Computed values

[PET-OMAD-S (machine-learned potential)] Ga₂AlSbAs₂ (space group P3m1, #156): average volume per atom = 24.8 Å³/atom
[PBEsol] ZrNbCN (space group P4/mmm): N(E) within ~0.2 eV of EF = 0.356 states/eV per atom, average electron speed at the Fermi level = 7.905 10⁵ m/s, Hill shear modulus = 188.7 GPa, Young's modulus (Voigt–Reuss–Hill average) = 463.6 GPa, single-crystal elastic constant C11 = 491.3 GPa, single-crystal elastic constant C12 = 230.9 GPa
[PBE] MgGeO₃ (space group I4/mcm, #140), at 7.5 GPa: change in cell volume = -3.743 %
[SevenNet-0 (machine-learned potential)] O3-NaCoO₂: average volume per atom = 9.6 Å³/atom
[PBE] InPb2BiO6 (space group Fm-3m): lattice parameter along the a axis = 8.461 Å, D_calc = 9.146 g/cc, mean nearest-neighbor separation = 2.280 Å
[PBE] HfTi2VO8 (space group Cm) (remark: doubtful): harmonic mean of the directional hole effective masses = 4.916 m_0
[PBE+D3] Ca₂AsCl (space group P3m1, #156), +1.5% biaxial strain in the (0001) plane: E(ε) − E(0) = 2.841 meV per atom, mean in-plane stress σ∥ (positive = tensile) = 0.995 GPa
[PBEsol] TiS (space group P6̄m2, #187), -2% uniaxial strain along [0001]: average electron speed at the Fermi level = 2.287 10⁵ m/s, E(ε) − E(0) = 5.655 meV per atom, σ_uniaxial (tensile > 0) = -6.179 GPa
[PBE0] ordered W₀.₂₅Mo₀.₇₅Se₂ (space group P6̄m2, #187), +3% shear strain between [0001] and [11-20]: theoretical electronic band gap = 1.85 eV
[WC] LuInScAlO₆ (space group R3, #146): electron band mass = 0.41 m_0
[CHGNet 0.3.0 (machine-learned potential)] matlockite (PbFCl) (space group P4/nmm), -0.75% biaxial strain in the (001) plane: average volume per atom = 20.9 Å³/atom; vs lab value: unstrained PbFCl (P4/nmm): volume 20.40 Å³/atom (diffraction)
[SevenNet-l3i5+D3(BJ) (machine-learned potential)] 8H-ZnS: average volume per atom = 19.5 Å³/atom; vs lab value: volume 19.71 Å³/atom (8-layer polytype, diffraction)
[MACE-MPA-0 (machine-learned potential)] Sr₂BiNbO₆ (space group P4/mmm, #123): wavenumber of the lowest-lying optical phonon at the Brillouin zone centre (negative if imaginary) = -174.9 cm-1
[HSE06] BaSrHfTiO6 (space group P42/mmc): theoretical electronic band gap = 3.73 eV
[PBE+D3(BJ)] Ta3NbS8 (space group Pmm2), +0.5% biaxial strain in the (010) plane: average volume per atom = 18.5 Å³/atom
[PET-MAD-S 1.6 (machine-learned potential)] Pb₃ZnTe₄ (space group R3̄m, #166): wavenumber of the lowest-lying optical phonon at the Brillouin zone centre (negative if imaginary) = -36.98 cm-1
[optB88-vdW] Mo₂Ga₅ (space group P4/mbm, #127), +3.6% shear strain between [100] and [001]: theoretical electronic band gap = 0.00 eV
[revPBE+D3(BJ)] ordered LiCl₀.₅Br₀.₅ (space group P3m1, #156), +2% biaxial strain in the (0001) plane, other dimensions held: wavenumber of the lowest-lying optical phonon at the Brillouin zone centre (negative if imaginary) = 59.75 cm-1, ε∞ (isotropic average) = 2.606
[revTPSS] K2ZrWO6 (space group P4/mmm), at 12 GPa: N(E) within ~0.2 eV of EF = 0.102 states/eV per atom
[MACE-MPA-0+D3(BJ) (machine-learned potential)] ordered Sn₁.₅Ge₁.₅N₄ (space group Imm2, #44): average volume per atom = 11.6 Å³/atom
[LDA] ordered NbWS₃.₅Se₀.₅ (space group Pm, #6) (remark: doubtful): N(E) within ~0.4 eV of EF = 0.452 states/eV per atom
[SevenNet-0 (machine-learned potential)] CaSnS₃ (space group P4mm, #99): ΔEf = -0.89 eV per atom
[PBE] CaMn₂PAs (space group P3m1, #156), at 8 GPa (remark: doubtful): minimum first-shell distance around P = 2.245 Å
[r2SCAN] ordered Mo₀.₅W₀.₅O₃ (space group P4/mmm, #123), +1.5% biaxial strain in the (001) plane: E(ε) − E(0) = 12.28 meV per atom, mean in-plane stress σ∥ (positive = tensile) = 9.220 GPa
[PET-OMat-S (machine-learned potential)] RuCoNi₃Al₅ (space group Amm2, #38), +1.5% uniaxial strain along [010]: average volume per atom = 12.4 Å³/atom
[rVV10] Sc₂Ge₂Se₅ (space group P3̄m1, #164): electron band mass = 0.24 m_0
[PBEsol] HfSi₃O₈ (space group C2/m, #12): lattice parameter along the a axis = 8.568 Å, b = 5.732 Å, unit-cell parameter c = 4.353 Å, D_calc = 6.075 g/cc, mean nearest-neighbor separation = 1.809 Å, interaxial angle β in the conventional cell = 92.28 deg
[PET-MAD-S 1.6 (machine-learned potential)] Ge₇C (space group P3m1, #156), +0.8% biaxial strain in the (0001) plane: average volume per atom = 20.3 Å³/atom
[LDA] omega-Ti, -0.8% biaxial strain in the (11-20) plane: N(E) within ~0.2 eV of EF = 0.971 states/eV per atom, E(ε) − E(0) = 1.466 meV per atom, mean in-plane stress σ∥ (positive = tensile) = -1.872 GPa
[RPBE] MgCu2-type SrAl₂ (space group Fd3̄m, #227) (remark: without LO-TO splitting): maximum zone-center phonon frequency (no LO-TO splitting) = 280 cm-1
[PET-MAD-S 1.6 (machine-learned potential)] CuPt-ordered InGaAs2 (space group R3m): average volume per atom = 25.7 Å³/atom
[LDA] CoHgAsBr (space group P3m1, #156): ΔEf = -0.13 eV per atom